Calculated properties

## orthorhombic CaSe3 (Pmm2)
PBE+D3(BJ) results
calculated band gap: 0.00 eV

## rhombohedral WSSe (R3m)
GFN1-xTB (tight binding) results
calculated band gap: 1.43 eV
experimental value: WSSe (R3m): optical gap = 1.77 eV (film, 1 layer, 295 K, micro-photoluminescence peak)

## rhombohedral Mg6CdSe3Te4 (R3m)
r2SCAN meta-GGA results
calculated band gap: 1.78 eV

## tetragonal ordered RbCaAs0.5Sb0.5 (P4mm), +1.5% (001) biaxial strain
PBEsol+D3(BJ) results
calculated band gap: 1.63 eV

## monoclinic yttrium sesquichloride (C2/m), +1.2% (001) biaxial strain
HSE06@PBE results
calculated band gap: 1.23 eV
experimental value: Y2Cl3 (C2/m): optical gap = 1.14 eV (at room temperature, from optical reflectance, on a pressed powder)

## hexagonal AuCs3S (P6_3/mmc)
HSE06@PBE results
calculated band gap: 2.67 eV

## Hf2ZrTiO8 (Pm), -0.8% biaxial strain in the (001) plane
GLLB-SC results
calculated band gap: 5.14 eV

## rhombohedral ordered Hg0.5Zn0.5S0.5Te0.5 (R3m)
HSE03 results
calculated band gap: 0.00 eV

## BO2N, two-dimensional structure, -0.5% in-plane uniaxial strain perpendicular to the shortest lattice vector
rev-vdW-DF2 results
calculated band gap: 0.34 eV

## orthorhombic Zr2ScKO6 (Amm2)
HSE06 hybrid DFT results
calculated band gap: 5.06 eV

## monoclinic Ni2Co3Si10 (C2/m), [010], [001] shear strain component = +2.25%
r2SCAN meta-GGA results
calculated band gap: 0.00 eV

## monoclinic ordered Ga0.25Al0.75Sb (Cc)
PBE0@PBE results
calculated band gap: 1.97 eV